Simulation summary

GGA-PBEsol run on sphalerite-structure GaN:Sc (20.8 at.% of cations), stress-free, one quasi-random Ga38Sc10N48 cell finished: a-axis lattice constant = 4.571 angstrom
r²SCAN run on KHg₂ (Imma), axes a < b < c finished: cell parameter a = 5.221 angstrom, lattice parameter b = 7.981 angstrom, c-axis length = 9.092 angstrom; vs observed: a = 5.16, b = 8.1, c = 8.77 Å (diffraction, on the paper's own axes)
r²SCAN run on Ca₂Hg (Pnma), axes b < a < c finished: cell parameter a = 7.745 angstrom, lattice parameter b = 4.903 angstrom, c-axis length = 9.869 angstrom
GGA-PBEsol run on sphalerite-structure AlN:Sc (41.7 at.% of cations), stress-free, one quasi-random Al28Sc20N48 cell finished: a-axis lattice constant = 4.572 angstrom
r2SCAN+rVV10 run on layered hexagonal (held flat) AlN with Mg on 25% of the cation sites and Hf on 25% of the cation sites, stress-free, one quasi-random Al24Mg12Hf12N48 cell (remark: not checked against measurements) finished: a-axis lattice constant = 3.481 angstrom, unit-cell parameter c = 4.326 angstrom
r²SCAN run on Zr2SnC MAX phase (P63/mmc) finished: cell parameter a = 3.377 angstrom, c-axis length = 14.653 angstrom; vs observed: a = 3.358 Å (powder)
r²SCAN run on Rh₇B₃ (P6₃mc) finished: cell parameter a = 7.455 angstrom, c-axis length = 4.819 angstrom; vs observed: a = 7.47, c = 4.78 Å (Fe3Th7 type)
LDA run on polar orthorhombic (Pca21) ZrO2 with N on 3.12% of the anion sites and compensating vacancies on 1.56% of the O sites, (111) film at -2% biaxial strain, Zr32O61N2 cell (remark: not checked against measurements) finished: a-axis lattice constant = 5.164 angstrom, lattice constant b = 4.998 angstrom, unit-cell parameter c = 5.020 angstrom
r2SCAN+rVV10 run on polar orthorhombic (Pca21) Hf₀.₅Zr₀.₅O₂ with Sn on 18.8% of the cation sites, stress-free, one quasi-random Hf13Zr13Sn6O64 cell (remark: not checked against measurements) finished: a-axis lattice constant = 5.279 angstrom, lattice constant b = 5.027 angstrom, unit-cell parameter c = 5.072 angstrom
GGA-PBEsol run on wurtzite GaN with 33.3% Y on the cation sublattice, (0001) film at +1% biaxial strain, one quasi-random Ga32Y16N48 cell (remark: not checked against measurements) finished: a-axis lattice constant = 3.431 angstrom, unit-cell parameter c = 5.234 angstrom
GGA-PBEsol run on wurtzite Al₀.₇₅Sc₀.₂₅N with 16.7% Ga on the cation sublattice, stress-free, one quasi-random Al28Sc12Ga8N48 cell finished: a-axis lattice constant = 3.232 angstrom, unit-cell parameter c = 5.050 angstrom
r2SCAN+rVV10 run on rutile TiO2 with 2 Ga for Ti and 2 Cl for O in 8 formula units, lowest arrangement found, stress-free, space group Cm, the ideal rutile cell's axes a ≤ b (remark: not checked against measurements) finished: a-axis lattice constant = 4.865 angstrom, lattice parameter b = 4.865 angstrom, c-axis length = 2.977 angstrom, V/Z = 34.85 Å^3, maximum angular distortion of the unit cell from 90° = 8.5 °
GGA-PBEsol run on Hf-substituted rutile TiO₂ (1 Hf_Ti per 8-f.u. cell), (101) film clamped to the lattice of MoO2, space group P1, the ideal rutile cell's axes (remark: not checked against measurements; for one orientation of the dopants) finished: a-axis lattice constant = 4.644 angstrom, lattice parameter b = 4.846 angstrom, c-axis length = 2.954 angstrom, V/Z = 33.21 Å^3, maximum angular distortion of the unit cell from 90° = 1.8 °
LDA run on rutile-type TiO₂–SnO₂ superlattice with (001) interfaces, 2 and 1 cation planes in turn, stress-free, space group P21/c, the ideal rutile cell's axes a ≤ b (remark: not checked against measurements; the rutile cell can't hold a distortion that may lower it; its symmetry isn't settled) finished: a-axis lattice constant = 4.615 angstrom, lattice parameter b = 4.615 angstrom, c-axis length = 3.009 angstrom, V/Z = 32.04 Å^3
r2SCAN+rVV10 run on wurtzite AlN with 33.3% Sc on the cation sublattice, stress-free, one quasi-random Al32Sc16N48 cell finished: a-axis lattice constant = 3.262 angstrom, unit-cell parameter c = 4.996 angstrom
r²SCAN run on wurtzite AlN with 41.7% Gd on the cation sublattice, stress-free, one quasi-random Al28Gd20N48 cell (remark: not checked against measurements) finished: a-axis lattice constant = 3.425 angstrom, unit-cell parameter c = 5.309 angstrom
r2SCAN+rVV10 run on TiO₂ anatase, (001) film clamped to the lattice of LaNiO3, space group I41/amd, the ideal anatase cell's axes a ≤ b (remark: not checked against measurements) finished: a-axis lattice constant = 3.806 angstrom, lattice parameter b = 3.806 angstrom, c-axis length = 9.418 angstrom, V/Z = 34.10 Å^3
r2SCAN+rVV10 run on TiO₂ (anatase, 8 f.u. cell, 1 Zr in place of Ti), (101) film at -2% biaxial strain, space group Cm, the ideal anatase cell's axes (remark: not checked against measurements) finished: a-axis lattice constant = 3.843 angstrom, lattice parameter b = 3.725 angstrom, c-axis length = 9.636 angstrom, V/Z = 34.46 Å^3, maximum angular distortion of the unit cell from 90° = 2.6 °
r2SCAN+rVV10 run on wurtzite Al₀.₆₇Sc₀.₃₃N with 16.7% B on the cation sublattice, (0001) film at -3% biaxial strain, one quasi-random Al24Sc16B8N48 cell (remark: not checked against measurements) finished: a-axis lattice constant = 3.122 angstrom, unit-cell parameter c = 5.002 angstrom
LDA run on HfO₂:Mg (Pca2₁, 3.12% cation-site substitution, 1.56% of O sites vacant for charge balance), (001) film at +1% biaxial strain, one quasi-random Hf31MgO63 cell (remark: not checked against measurements) finished: a-axis lattice constant = 5.226 angstrom, lattice constant b = 5.025 angstrom, unit-cell parameter c = 4.976 angstrom
GGA-PBEsol run on ZrO₂:Zn (Pca2₁, 3.12% cation-site substitution, 1.56% of O sites vacant for charge balance), stress-free, one quasi-random Zr31ZnO63 cell (remark: not checked against measurements) finished: a-axis lattice constant = 5.251 angstrom, lattice constant b = 5.049 angstrom, unit-cell parameter c = 5.083 angstrom
LDA run on rock salt GaN with Yb on 4.17% of the cation sites, stress-free, one quasi-random Ga46Yb2N48 cell (remark: not checked against measurements) finished: a-axis lattice constant = 4.212 angstrom
GGA-PBEsol run on Ge-doped layered hexagonal GaN with charge-compensating cation vacancies (Ge on 18.8%, vacancies on 6.25% of cation sites), layers held flat, stress-free, one quasi-random Ga36Ge9N48 cell (remark: not checked against measurements) finished: a-axis lattice constant = 3.293 angstrom, unit-cell parameter c = 4.686 angstrom
LDA run on charge-compensated Y/Ti co-doped polar orthorhombic Hf₀.₅Zr₀.₅O₂ (Pca2_1) with Y on 12.5% and Ti on 6.25% of cation sites and vacancies on 3.12% of O sites, stress-free, one quasi-random Hf13Zr13Y4Ti2O62 cell (remark: not checked against measurements) finished: a-axis lattice constant = 5.155 angstrom, lattice constant b = 5.043 angstrom, unit-cell parameter c = 5.047 angstrom